According to LDA, Ge2Sn4SiC (space group Amm2) (+0.8% [100] uniaxial strain) has a D(E) averaged from about 0.2 eV below to about 0.2 eV above EF of 0.160 states/eV per atom, an E_strain of 0.431 meV/atom and an axial stress under uniaxial loading (tensile positive) of 0.731 GPa.

According to PET-MAD-S 1.6 (machine-learned potential), SrP4 (space group P21/c) has a volume per atom of 26 Å3/atom.

According to r2SCAN+D3(BJ), Ag2N2C2SO (space group Pm) has a heat of formation of 0.0 eV/atom.

At the PBEsol level, RuIrNiAl3 (space group P3m1) shows a lowest zone-center optical phonon frequency (negative if imaginary) of 155.4 cm⁻¹, an ab-plane electron-phonon resistivity at 300 K of 9.038 uOhm cm, a 300 K lattice-scattering resistivity along c of 8.539 uOhm cm, a λ of 0.210 and an electronic mean free path ℓ at 300 K of 25.72 nm.

According to rVV10, ordered Sn0.5Ge0.5Se0.5Te0.5 (space group P21/m) (+1% [010] uniaxial strain) (remark: without LO-TO splitting) has an ω_max(Γ) of 184 cm⁻¹.

When HgI2 (Cmc21) is measured, the volume is 40.75 Å³/atom (diffraction). At the r2SCAN+D3(BJ) level, HgI2 (space group Cmc21) shows a volume per atom of 40 Å3/atom.

Experimentally, ScN (Fm-3m) has a highest zone-centre phonon of 340.7 cm⁻¹ (film, spectroscopic ellipsometry). According to optB88-vdW, cubic scandium mononitride (+3% (110) biaxial strain, out-of-plane dimension fixed) (remark: without LO-TO splitting) has an ω_max(Γ) of 240 cm⁻¹.

At the HSE06 level, MgAgNiAl (space group F-43m) shows a theoretical band gap Eg of 0.0 eV.

At the PBEsol level, IrAl (space group P4/mmm) shows a reflectivity R(λ = 589 nm) of 45.67 %, an index of refraction n for 589 nm light of 2.905 and an imaginary part of the refractive index at 589 nm of 2.478.

At the PBEsol level, Zr2VC2N (space group P-3m1) shows a D(E) averaged from about 0.2 eV below to about 0.2 eV above EF of 0.230 states/eV per atom, a Hill shear modulus of 190.5 GPa, an E_VRH of 461.9 GPa, an elastic stiffness coefficient c11 of 507.9 GPa, an elastic stiffness coefficient c12 of 142.7 GPa and an elastic stiffness coefficient c13 of 150.8 GPa.

At the vdW-DF-cx level, Ta2NbPt (space group P4/mmm) shows a D(E) averaged from about 0.2 eV below to about 0.2 eV above EF of 0.893 states/eV per atom and a mean carrier speed at the Fermi energy of 3.574 10⁵ m/s.

According to r2SCAN, Sc3OsRuAu (space group I4/mmm) has a D(E) averaged from about 0.4 eV below to about 0.4 eV above EF of 0.398 states/eV per atom, a highest Γ-point phonon frequency of the simulation cell of 324.4 cm⁻¹ and a mixing enthalpy with respect to P4/mmm Sc3Ru2Au and P4/mmm Sc3Os2Au of -2.562 meV/atom.

According to LDA, In3PAs2 (space group I-4m2) has a volume per atom of 27 Å3/atom.

At the r2SCAN+D3(BJ) level, ordered KLiSe0.5Te0.5 (space group P4mm) shows a volume per atom of 26 Å3/atom.

According to WC, alpha-VIr (remark: doubtful: the average over energy may be far from the value at the Fermi level itself, and can even change the other way) has a D(E) averaged from about 0.2 eV below to about 0.2 eV above EF of 0.642 states/eV per atom.

At the mBJ level, ordered Cs2PtSTe0.5Se0.5 (space group Cm) (remark: doubtful) shows a harmonic mean of the directional hole effective masses of 1.370 m_0.